Computed values

Cd4MgZnSe5Te (Cm) (-1% biaxial strain in the (001) plane) was studied in HSE06, where its lowest zone-center optical phonon frequency (negative if imaginary) equals 35.89 cm^-1.
CSi₉ (No. 82) was studied in GFN1-xTB (tight binding) (remark: without LO-TO splitting), where its maximum zone-center phonon frequency (no LO-TO splitting) equals 522 cm^-1.
Within AM05, Co₅Mo (No. 189) is found to have an electronic DOS in a window of about ±0.2 eV centered on the Fermi energy of 1.194 states/eV per atom, a near-EF spin polarization of -18.45 % and a largest atomic spin magnetic moment of 0.882 μ_B.
Zr₅Ta₂ (No. 139) was studied in r2SCAN, where its ΔHf equals 0.08 eV/atom.
Within PET-OMat-S (machine-learned potential), Mn₂CaAs₂ (No. 164) (remark: not the ground state) is found to have a lowest zone-center optical phonon frequency (negative if imaginary) of 94.22 cm^-1.
L12 Fe₃Ge (-1% axial strain in the [111] direction) was studied in r²SCAN+SOC, where its electronic DOS in a window of about ±0.2 eV centered on the Fermi energy equals 0.385 states/eV per atom, its largest atomic spin magnetic moment equals 2.702 μ_B and its maximum absolute local orbital moment equals 0.051 μ_B. Measurements on unstrained Fe3Ge (Pm-3m) find an ordered moment of 2.2 μB (for Fe, magnetization and Mossbauer spectroscopy).
Within HSE06, Ti2MoPd (Fm-3m) is found to have a calculated electronic band gap of 0.00 eV.
Within HSE06, PbCd₂S₃ (No. 186) is found to have a crystal density of 5.128 g/cm³, a mean NN distance of 2.594 Å, a length of lattice vector a of 4.214 Å, a lattice parameter c of 22.24 Å and an average distance from the Pb site to its 4 nearest neighbors of 2.849 Å.
Zn₃Co₆Si₂Ge (No. 65) was studied in HISS, where its V/N equals 10.8 Å³/atom.
Within r2SCAN, ZnCd₃Se₄ (No. 215) (remark: without LO-TO splitting) is found to have a maximum zone-center phonon frequency (no LO-TO splitting) of 190 cm^-1.
PbHgS2 (Pmc21) was studied in r2SCAN (remark: without LO-TO splitting), where its maximum zone-center phonon frequency (no LO-TO splitting) equals 297 cm^-1.
Within r²SCAN+D3(BJ), LaScO3 (P-6m2) is found to have a V/N of 18.5 Å³/atom. In experiments on LaScO3 (Pnma), the volume is 13.31 Å³/atom (diffraction).